{"formula": "MnSc2Si2", "sg": "C2/m", "xc": "r2SCAN meta-GGA", "formation energy [eV/atom]": -0.75}
{"formula": "F6MnPd2", "sg": "P2", "xc": "r²SCAN+U", "net magnetic moment [μB/atom]": 0.00}
{"formula": "Mn2O3", "sg": "C2/c", "xc": "r²SCAN+U", "calculated least direct gap [eV]": 0.94, "lab value": "Mn2O3 (ζ, perovskite, P-1): band gap 0.45 eV (direct)"}
{"formula": "AgBi2KO4", "sg": "C2", "xc": "r2SCAN meta-GGA", "density [g/cm³]": 7.39, "energy above competing phases [meV/atom]": 65, "cohesive energy [eV/atom]": 3.58}
{"formula": "Al2LiRbSe4", "sg": "Cc", "xc": "PBE0", "net magnetic moment [μB/atom]": 0.00}
{"formula": "Na3PaSe4", "sg": "P2/c", "xc": "r²SCAN+rVV10", "density [g/cm³]": 5.00, "energy above competing phases [meV/atom]": -84, "cohesive energy [eV/atom]": 4.16}
{"formula": "Al3C3Sc", "sg": "P6_3/mmc", "xc": "r2SCAN meta-GGA", "density [g/cm³]": 3.32, "energy above competing phases [meV/atom]": -83, "cohesive energy [eV/atom]": 5.87}
{"formula": "AsKS5Si3", "sg": "P1", "xc": "r2SCAN meta-GGA", "formation energy [eV/atom]": -0.76}
{"formula": "AcBiI5La", "sg": "C2/m", "xc": "r²SCAN+D4", "density [g/cm³]": 6.17, "energy above competing phases [meV/atom]": 34}
{"formula": "BeMg2S4Zn", "sg": "I-4", "xc": "r2SCAN meta-GGA", "net magnetic moment [μB/atom]": 0.00}
{"formula": "VW8Zr", "sg": "R-3m", "xc": "DFT (PBE)", "density [g/cm³]": 16.43, "energy above competing phases [meV/atom]": 69, "cohesive energy [eV/atom]": 7.88, "states at Fermi level [per eV per atom]": 0.49}
{"formula": "NbO6V2", "sg": "P-31m", "xc": "r2SCAN meta-GGA", "density [g/cm³]": 5.22, "cohesive energy [eV/atom]": 6.39, "states at Fermi level [per eV per atom]": 0.21}
{"formula": "CrF3Li4O2", "sg": "P2_1/m", "xc": "r²SCAN+rVV10", "largest atomic moment [μB]": 2.33, "magnetisation [T]": 0.00, "lead of parallel spins over the best other order [meV per magnetic atom]": -49}
{"formula": "Y3Ga4", "sg": "Immm", "xc": "DFT (PBE)", "volume [Å³/atom]": 22.9}
{"formula": "GaMn2Ni4Si", "sg": "R-3m", "xc": "r2SCAN meta-GGA", "net magnetic moment [μB/atom]": 1.11}
{"formula": "BiISe", "sg": "P3m1", "xc": "r2SCAN meta-GGA", "volume [Å³/atom]": 36.6, "lab value": "BiISe (Pnma): volume 32.34 Å³/atom (293 K, diffraction)"}